Calculated properties

ScInSb₂S₆ [R3m], under biaxial strain of +3% in the (0001) plane, other dimensions fixed | PBE0 | calculated VBM–CBM gap: 1.70 eV
CaPbO₂S [P4mm] | LDA | calculated VBM–CBM gap: 0.00 eV
KTiO₃ [C2/m], constrained to the KHfO₃ lattice | PBEsol | lowest optical-branch frequency at the BZ center (negative for an imaginary mode): -133.1 1/cm
ordered Ba₀.₂Sr₀.₆Ca₀.₂O [Cm] | PBEsol (remark: doubtful) | hole effective mass (harmonic mean over directions): 0.877 m_0
AgPN2 [I-42d] | r²SCAN | mass per unit volume: 6.306 g cm⁻³ | mean nearest-neighbour distance: 1.828 Å | lattice parameter along the a axis: 4.862 Å | c: 7.434 Å | ⟨d⟩ from the Ag site to its 4 NNs: 2.397 Å
Au₂CrO₂ [P3̄m1], under biaxial strain of +1% in the (0001) plane, other dimensions fixed | r²SCAN+rVV10 (remark: doubtful: the k-mesh, or the interpolation on it, may be too coarse) | net spin moment: 0.54 μ_B/atom
CaAl₂O₄ (monocalcium aluminate) [Fd3̄m] | SevenNet-l3i5+D3(BJ) (machine-learned potential) | volume per atom: 10.9 Å^3/atom [lab value: CaAl2O4 (P21/c): volume 12.76 Å³/atom (diffraction)]
PtCuAgSb [F4̄3m] | PBEsol | formation enthalpy: -0.02 eV/atom
CaNiOS [Cmc2₁] | TASK | calculated VBM–CBM gap: 0.00 eV
AgCd₂InS₄ [I4̄2m], constrained to the AgZn₂InS₄ lattice | r²SCAN | mean nearest-neighbour distance: 2.410 Å | ⟨d⟩ from the Cd site to its 4 NNs: 2.437 Å
MnAu2Ga [Fm-3m], +2.4% uniaxial strain along [110], other dimensions held | SCAN+rVV10 | net spin moment: 1.05 μ_B/atom
anatase-type zirconia, pressurized to 4 GPa | PET-OMat-S (machine-learned potential) | volume per atom: 14.3 Å^3/atom [lab value: ZrO2 (P21/c) at ambient pressure: volume 11.88 Å³/atom (diffraction)]
Ca₂P [Pnnm] | PET-OMat-S (machine-learned potential) | volume per atom: 31.9 Å^3/atom
Co₃CuAl₂ [P4mm] | PET-OMat-S (machine-learned potential) | volume per atom: 11.8 Å^3/atom
MgHg₅S₃Se₃ [P3m1] | HSE06 | effective mass of electrons: 0.05 m_0
MgCuF₄ [P2₁/c] | HSE06 | lattice parameter along the a axis: 5.460 Å | length of lattice vector b: 4.638 Å | c: 5.725 Å | mass per unit volume: 4.016 g cm⁻³ | conventional unit-cell parameter β: 110.8 degrees | avg. distance from Mg to its 6 NNs: 2.006 Å
RhTeS₂ [C2/m], under biaxial strain of +2.4% in the (001) plane, other dimensions fixed | HISS (remark: without LO-TO splitting) | highest Γ-point phonon frequency: 368 1/cm
BaAcO₂I [I4mm] | PBEsol | mean high-frequency relative permittivity: 4.415 | directionally averaged long-wavelength refractive index: 2.101 | birefringence Δn (ne − no): -0.116
SrO [P42/mnm] | PBEsol | lowest optical-branch frequency at the BZ center (negative for an imaginary mode): 45.64 1/cm
YScC [P2/m], +0.8% axial strain in the [010] direction | PET-OMat-S (machine-learned potential) | volume per atom: 20.5 Å^3/atom
ordered K₀.₂₅Rb₀.₂₅Li₀.₅I [Amm2] | r²SCAN | hole effective mass (harmonic mean over directions): 1.030 m_0 | highest zone-center phonon frequency of the computed cell: 314.0 1/cm
KCuO [I4/mmm] | r²SCAN | lowest optical-branch frequency at the BZ center (negative for an imaginary mode): 61.08 1/cm | direction-averaged lattice contribution to the thermal conductivity at room temperature: 2.777 W/mK | κph(300 K) perpendicular to the c axis: 2.756 W/mK | phonon thermal conductivity along the c-axis at room temperature: 2.819 W/mK | isotopically pure lattice thermal conductivity κ_pure at room temperature, averaged over x, y and z: 2.792 W/mK
CsMg₄P₂As [P4/mmm] | PBEsol (remark: doubtful) | mean high-frequency relative permittivity: 7.016 | direction-averaged lattice contribution to the thermal conductivity at room temperature: 2.391 W/mK | κph(300 K) perpendicular to the c axis: 3.235 W/mK | phonon thermal conductivity along the c-axis at room temperature: 0.704 W/mK | isotopically pure lattice thermal conductivity κ_pure at room temperature, averaged over x, y and z: 2.442 W/mK | directionally averaged long-wavelength refractive index: 2.649
Sb₄AlNAs₄ [I4̄], [110] axis strained by +1%, remaining dimensions unchanged | HSE06 (remark: doubtful) | calculated smallest direct gap: 0.586 eV
HgGaCl [P3m1] | rev-vdW-DF2 (remark: without LO-TO splitting) | highest Γ-point phonon frequency: 139 1/cm
CsLiCd₃O₄ [Cm] | MACE-MPA-0 (machine-learned potential) | Hill-averaged shear modulus GH: 23.65 GPa | Hill-averaged Young's modulus: 62.52 GPa | ν (Hill average): 0.322 | vL (polycrystal): 3.910 km s⁻¹ | polycrystalline shear wave velocity: 2.004 km s⁻¹ | elastic Debye temperature θD: 260.1 K
ordered Hf₀.₂₅Zr₀.₂₅Ti₀.₅Si [Pm] | PBEsol | elastic Debye temperature θD: 532.2 K
NaBiZr₂O₆ [Imm2] | r²SCAN | hole effective mass (harmonic mean over directions): 1.734 m_0
ZrTi3Si4 [Cm], +1% uniaxial strain along [100] | MACE-MPA-0 (machine-learned potential) | strain energy Es: 0.683 meV atom⁻¹ | tension-positive uniaxial stress: 1.408 GPa
fluorite-type germanium dioxide | LAK | formation enthalpy: -1.13 eV/atom [lab value: GeO2 (hexagonal, P3121): formation enthalpy -132.6 kcal/mol]
VRu [P4/nmm] | HSE06 | volume per atom: 13.2 Å^3/atom [lab value: VRu (Pm-3m): volume 13.37 Å³/atom (diffraction)]
SnTe₃ [P4/mmm] | PBEsol | formation enthalpy: -0.11 eV/atom